Computed values

DFT-HSE06 gives MgAl4B2O10 (P21/c, monoclinic) a theoretical smallest direct gap of 8.12 eV.
DFT-HSE06 gives BeSc2SiO6 (P21/c, monoclinic) a theoretical band gap of 6.5 eV.
r2SCAN+rVV10 gives Sr3GaSb3 (P21/c, monoclinic) a compression modulus of 39 GPa. When Sr3GaSb3 (P21/c) is measured, the bulk modulus is 39.4 GPa (polycrystal, 98% dense, 300 K, ultrasonic sound velocities).
DFT-r2SCAN predicts that a (001)-oriented BaCaSiO4 surface (Pnma, orthorhombic) has a surface energy per unit area of 0.8 J/m².